{"compound": "RbBaBO₃", "space_group": "No. 12", "method": "DFT (PBEsol)", "calculated min. direct gap [eV]": 3.415}
{"compound": "sodium magnesium antimonide NaMgSb", "space_group": "No. 216", "method": "M08-HX", "calculated min. direct gap [eV]": 3.913}
{"compound": "MgAg₂GeSe₄", "space_group": "No. 82", "method": "B1WC", "calculated min. direct gap [eV]": 1.520}
{"compound": "Ga3AlP3Sb", "space_group": "Amm2", "method": "mTASK", "calculated min. direct gap [eV]": 1.335}
{"compound": "aluminum niobate", "space_group": "No. 119", "system": "started as I-4m2", "method": "r2SCAN+D3(BJ)", "calculated min. direct gap [eV]": 2.285}
{"compound": "PbSi4O9", "space_group": "C2", "method": "DFT (PBEsol)", "calculated min. direct gap [eV]": 3.602}
{"compound": "cadmium beryllium telluride CdBe₃Te₄", "space_group": "No. 25", "method": "evGW0@r2SCAN", "calculated min. direct gap [eV]": 2.805}
{"compound": "indium aluminum phosphide InAlP₂", "space_group": "No. 25", "method": "DD-RSH-CAM", "calculated min. direct gap [eV]": 2.188, "experimental value": "In0.5Al0.5P (zincblende random alloy, F-43m): smallest direct gap = 2.6 eV (film, low-temperature optical absorption)"}
{"compound": "Zn2GeSiP4", "space_group": "I-42m", "system": "on the lattice of Zn2GeSiAs4", "method": "HISS+SOC", "calculated min. direct gap [eV]": 1.194}
{"compound": "BaMg₂SbBi", "space_group": "No. 156", "method": "DFT (PBEsol)", "calculated min. direct gap [eV]": 0.985}
{"compound": "Ba2Sb2Se5", "space_group": "P21/c", "method": "r2SCAN+D3(BJ)", "calculated min. direct gap [eV]": 1.530}
{"compound": "R-phase bismuth ferrite", "system": "-1.5% uniaxial strain along [0001]", "method": "DFT (r2SCAN)", "calculated min. direct gap [eV]": 1.921}
{"compound": "cubic spinel germanium nitride", "method": "DFT (LDA)", "calculated min. direct gap [eV]": 2.054}
{"compound": "SrZrSi₂O₇", "space_group": "No. 5", "system": "on the lattice of SrZrGe2O7", "method": "r2SCAN50", "calculated min. direct gap [eV]": 9.715}
{"compound": "Pb₂As₂STe₄", "space_group": "No. 160", "method": "hybrid DFT (HSE06)", "calculated min. direct gap [eV]": 0.220}
{"compound": "8H-zinc sulfide", "space_group": "No. 186", "method": "DD-RSH-CAM", "calculated min. direct gap [eV]": 4.074, "experimental value": "band gap = 3.83 eV (8H)"}
{"compound": "indium aluminum arsenide In₂AlAs₃", "space_group": "No. 44", "method": "hybrid DFT (HSE06)", "calculated min. direct gap [eV]": 1.098}
{"compound": "spinel Sc₂CdSe₄", "method": "DFT (PBEsol)", "calculated min. direct gap [eV]": 0.346}
{"compound": "BSeCl", "space_group": "Amm2", "system": "+2% uniaxial strain along [010], other dimensions held", "method": "r2SCAN+D3(BJ)", "calculated min. direct gap [eV]": 2.304}
{"compound": "CaZn2P2", "space_group": "P-3m1", "system": "+4.5% uniaxial strain along [11-20]", "method": "optB88-vdW", "calculated min. direct gap [eV]": 0.592}
{"compound": "CdMg₄SeTe₄", "space_group": "No. 139", "system": "at 4 GPa", "method": "hybrid DFT (HSE06)", "calculated min. direct gap [eV]": 1.034}
{"compound": "francium cesium silver telluride FrCsAg₂Te₂", "space_group": "No. 164", "method": "hybrid DFT (HSE06)", "calculated min. direct gap [eV]": 1.253, "hole eff. mass (directional harmonic avg.) [mₑ]": 0.220}
{"compound": "Hg₂Zn₃SSe₄", "space_group": "No. 160", "system": "+3.6% biaxial strain in the (11-20) plane, other dimensions held", "method": "DFT (r2SCAN)", "remark": "doubtful: the gap is so narrow that the bands may be crossed or inverted", "calculated min. direct gap [eV]": 0.064}
{"compound": "LuScCu₂O₂Te₂", "space_group": "No. 99", "method": "hybrid DFT (HSE06)", "calculated min. direct gap [eV]": 2.012}
{"compound": "Ca3SeC3", "space_group": "P-6m2", "system": "-1.5% uniaxial strain along [0001]", "method": "hybrid DFT (HSE06)", "calculated min. direct gap [eV]": 2.806, "strain energy per atom [meV atom⁻¹]": 1.774, "longitudinal stress in uniaxial tension (+) or compression (−) [GPa]": -1.989}
{"compound": "B1 calcium oxide", "system": "+3% shear strain between [110] and [001]", "method": "hybrid DFT (HSE06)", "calculated min. direct gap [eV]": 5.625, "experimental value": "unstrained CaO (NaCl structure, Fm-3m): smallest direct gap = 6.88 eV (2 K, at X)"}
{"compound": "silver bismuth tungstate", "space_group": "No. 82", "method": "hybrid DFT (HSE06)", "calculated min. direct gap [eV]": 4.000}
{"compound": "CuNCO", "space_group": "No. 63", "method": "LDA+U", "calculated min. direct gap [eV]": 2.270}
{"compound": "scandium gallium aluminum nitride ScGa₂Al₂N₅", "space_group": "No. 160", "system": "-0.5% biaxial strain in the (0001) plane", "method": "GW (G0W0 from HSE06)", "calculated min. direct gap [eV]": 4.177}
{"compound": "Ga₂IBr", "space_group": "No. 12", "method": "HSE06+D3(BJ)", "calculated min. direct gap [eV]": 1.273, "hole eff. mass (directional harmonic avg.) [mₑ]": 0.242}
{"compound": "hafnium zirconium titanium sulfide HfZrTiS₆", "space_group": "No. 8", "method": "DD-RSH-CAM", "calculated min. direct gap [eV]": 1.561}
{"compound": "rubidium lithium lutetium fluoride Rb₂LiLuF₆", "space_group": "No. 225", "method": "TASK", "calculated min. direct gap [eV]": 9.816}